Calculated properties

Within r²SCAN+U, tetragonal CrVTcO₆ (space group P4₂nm) is found to have an average volume per atom of 10 Å³ per atom.
Within r²SCANh, tetragonal FeAsO₄ (space group I4₁md) is found to have an average volume per atom of 10 Å³ per atom. Experimentally, FeAsO4 (P21/c) has a volume of 12.36 Å³/atom (diffraction).
Within r²SCAN, PbHfF6 (space group P21/m) is found to have an average volume per atom of 14 Å³ per atom.
tetragonal CrHfF₆ (space group I4/mmm) was studied in r²SCAN+U+rVV10, where its average volume per atom equals 17 Å³ per atom.
tetragonal KMnGa₂As (space group P4/mmm) was studied in r²SCAN, where its average volume per atom equals 22 Å³ per atom.
Within r²SCAN, monoclinic KNaTiO₃ (space group C2/c) is found to have an average volume per atom of 14 Å³ per atom.
Within r²SCAN, monoclinic CaAu₂(CN)₄ (space group P2/m) is found to have an average volume per atom of 18 Å³ per atom.
URe2Si2 (space group I4/mmm) was studied in r²SCAN, where its average volume per atom equals 17 Å³ per atom.
monoclinic CsClO₄ (space group P2₁/m) was studied in r²SCAN+rVV10, where its average volume per atom equals 18 Å³ per atom. In the lab, CsClO4 (F-43m) shows a volume of 21.01 Å³/atom (diffraction).
tetragonal AgCd₂InSe₄ (space group I4̄) was studied in r²SCAN+rVV10, where its average volume per atom equals 28 Å³ per atom.
Within r²SCAN, orthorhombic BaSiO₃ (space group Pna2₁) is found to have an average volume per atom of 16 Å³ per atom.
monoclinic CrI₂ (space group C2/m) was studied in r²SCAN+rVV10, where its average volume per atom equals 33 Å³ per atom. Experiment gives CrI2 (Cmc21) a volume of 33.43 Å³/atom (diffraction).